tetragonal hafnium titanium oxide (HfTiO<sub>4</sub>) (space group P-42<sub>1</sub>m, no. 113) by PET-OMAD-S (machine-learned potential) => mean atomic volume 11.3 Å³/atom
Nowotny–Juza ZnLiP, -1% (001) biaxial strain by PET-OMAD-S (machine-learned potential) => mean atomic volume 15.0 Å³/atom; vs lab value: unstrained ZnLiP (F-43m): volume = 16.08 Å³/atom (diffraction)
orthorhombic molybdenum tungsten sulfide (Mo<sub>3</sub>WS<sub>8</sub>) (space group Imm2, no. 44), +0.5% (010) biaxial strain by PBE+D3(BJ) => mean atomic volume 17.4 Å³/atom
LuPdIn (space group P-62m), +1% biaxial strain in the (0001) plane by PET-MAD-S 1.6 (machine-learned potential) => mean atomic volume 20.7 Å³/atom
NiCu (space group C2/m), +2.4% uniaxial strain along [010] by r2SCAN meta-GGA => mean atomic volume 11.0 Å³/atom
rhombohedral zirconium vanadium carbide (ZrVC<sub>2</sub>) (space group R-3m, no. 166) by PET-OMAD-S (machine-learned potential) => mean atomic volume 10.6 Å³/atom
Li4VH4 (space group I4/m) by PET-OMat-S (machine-learned potential) (remark: not the ground state; doubtful: it relaxed to a cell whose proportions differ from the given one's by over 8%) => mean atomic volume 9.5 Å³/atom
Cs2CdPbBr6 (space group Fm-3m), +1% biaxial strain in the (001) plane by PBE+D3(BJ) => mean atomic volume 38.4 Å³/atom
trigonal magnesium cadmium selenide (MgCd<sub>5</sub>Se<sub>6</sub>) (space group P3m1, no. 156) by revPBE => mean atomic volume 30.8 Å³/atom
rhombohedral Ti<sub>2</sub>CSi (space group R-3m, no. 166), +1.5% (10-10) biaxial strain by r2SCAN meta-GGA => mean atomic volume 13.3 Å³/atom
monoclinic ZnCd<sub>3</sub>SSe<sub>3</sub> (space group Pm, no. 6) by PET-OMat-S (machine-learned potential) => mean atomic volume 27.3 Å³/atom
GaAl2As3 (space group P3m1), -2.4% biaxial strain in the (0001) plane by DFT (PBE) => mean atomic volume 22.8 Å³/atom
trigonal lanthanum iron oxide (LaFeO<sub>3</sub>) (space group P3m1, no. 156) by DFT-LDA (remark: doubtful: it relaxed to a cell whose proportions differ from the given one's by over 8%) => mean atomic volume 12.8 Å³/atom; vs lab value: LaFeO3 (Pnma): volume = 12.14 Å³/atom (275 K, diffraction)
B1-MoN by BLYP => mean atomic volume 10.7 Å³/atom; vs lab value: MoN (P63mc): volume = 10.01 Å³/atom (diffraction)
tetragonal AgGdOSe (space group I4<sub>1</sub>md, no. 109) by DFT (PBEsol) => mean atomic volume 19.0 Å³/atom
β-tin Si (space group I41/amd) by PBE+D3(BJ) => mean atomic volume 14.6 Å³/atom; vs lab value: Si (Fd-3m): volume = 20.02 Å³/atom (diffraction)
tetragonal Fe-Pt compound FePt<sub>3</sub> (space group P4/mmm, no. 123), uniaxially strained by -1.6% along [001] by MEAM (force field) => mean atomic volume 14.2 Å³/atom; vs lab value: unstrained FePt3 (Pm-3m): volume = 14.42 Å³/atom (diffraction)
tetragonal InGaNSb (space group P4/mmm, no. 123) by DFT (PBEsol) => mean atomic volume 18.2 Å³/atom
tetragonal potassium zirconium tungsten oxide (K<sub>2</sub>ZrWO<sub>6</sub>) (space group P4/mmm, no. 123), P = 6 GPa by r2SCAN meta-GGA => mean atomic volume 12.9 Å³/atom
monoclinic Ti-Nb compound Ti<sub>2</sub>Nb<sub>5</sub> (space group C2/m, no. 12), +2% (001) biaxial strain by MACE-MPA-0 (machine-learned potential) => mean atomic volume 18.1 Å³/atom
wurtzite SiGe (space group P63mc), -4.5% uniaxial strain along [11-20] by vdW-DF-C09 => mean atomic volume 21.2 Å³/atom
Li2TaAsO6 (space group R3), +1.2% biaxial strain in the (0001) plane by PET-OMat-S (machine-learned potential) => mean atomic volume 10.0 Å³/atom
tetragonal titanium iron tin carbide (Ti<sub>2</sub>Fe<sub>4</sub>SnC) (space group P4/mmm, no. 123), P = 2.5 GPa by SevenNet-l3i5 (machine-learned potential) (remark: doubtful: it relaxed to a cell whose proportions differ from the given one's by over 8%) => mean atomic volume 11.9 Å³/atom
trigonal In<sub>4</sub>Se<sub>3</sub>S (space group P3m1, no. 156), -1.5% (0001) biaxial strain by PET-MAD-S 1.6+D3(BJ) (machine-learned potential) => mean atomic volume 28.0 Å³/atom
gamma-InSe, uniaxially strained by +3% along [0001] by PBE+D3(BJ) => mean atomic volume 29.9 Å³/atom
tetragonal Ca<sub>2</sub>SbTaO<sub>6</sub> (space group I4/m, no. 87), P = 4 GPa by DFT (PBE) => mean atomic volume 13.6 Å³/atom
trigonal niobium zirconium oxide (NbZr<sub>2</sub>O<sub>6</sub>) (space group P-3m1, no. 164) by DFT (PBE) => mean atomic volume 10.9 Å³/atom
Sc2GaBiO6 (space group Cm) by DFT (PBEsol) => mean atomic volume 11.8 Å³/atom
tetragonal strontium tin titanium oxide (Sr<sub>2</sub>SnTiO<sub>6</sub>) (space group I4/m, no. 87), -1.5% (100) biaxial strain by DFT (PBEsol) => mean atomic volume 12.3 Å³/atom
trigonal Ga<sub>2</sub>NAs (space group P3m1, no. 156), -2.4% (0001) biaxial strain by DFT (PBEsol) => mean atomic volume 16.0 Å³/atom
zinc-blende GaSb (space group F-43m) by r2SCAN meta-GGA => mean atomic volume 28.9 Å³/atom
Ti4CN3 (space group Cmmm) by DFT (PBEsol) => mean atomic volume 9.4 Å³/atom